DFT results

compound, space group, case, theory, result, measured
ordered ScSe0.5S0.5, P6_3/mmc, -, r²SCAN, formation energy -2.05 eV per atom, -
Cu6InSb, P-6m2, -, GGA-PBEsol, formation energy 0.03 eV per atom, -
ordered Mg0.5Cd0.25Zn0.25Se, P-42m, lattice parameters set to Mg2CdZnS4 values, r2SCAN+D3(BJ)-ATM, lowest optical phonon at the zone centre (negative if imaginary) 15.49 cm⁻¹; mean electronic relative permittivity 5.247; long-wavelength refractive index (mean over directions) 2.291; birefringence (extraordinary less ordinary index) -0.024, -
Pt5Ge, C2/m, -, PET-OMat-S (machine-learned potential), bulk modulus 212 GPa, -
W, Pm-3n, -, GGA-PBEsol, volume 15.9 Å³ per atom, volume 16.42 Å³/atom (diffraction)
Ti2HfNbC4, P4mm, lattice parameters set to Ti2TaNbC4 values, HSE, theoretical band gap 0.00 eV, -
HfZr2WN4, Pmm2, -, GGA-PBEsol, density of states within about 0.2 eV of the Fermi level 0.363 states/eV per atom; shear modulus (Hill average) 164.4 GPa; Young's modulus (Hill average) 416.3 GPa; Poisson's ratio (Hill average) 0.266; longitudinal speed of sound in a polycrystal 6.782 km/s; transverse speed of sound in a polycrystal 3.829 km/s, -
Cs3F2Br, P-3m1, -, r²SCAN, static dielectric constant 7.6, -
MgZrCuAg, F-43m, -, TM, volume 17.3 Å³ per atom, -
PtPb2, Fm-3m, -, LDA+SOC, lowest optical phonon at the zone centre (negative if imaginary) 99.78 cm⁻¹, -
ilmenite-type MgGeO3, -, -, DD-RSH-CAM, theoretical band gap 7.90 eV, "MgGeO3 (Pbca): optical gap 5.68 eV (polycrystal, 295 K, diffuse reflectance)"
hexacelsian (BaAl2Si2O8), P-3, -, r²SCAN, theoretical smallest direct gap 5.734 eV, -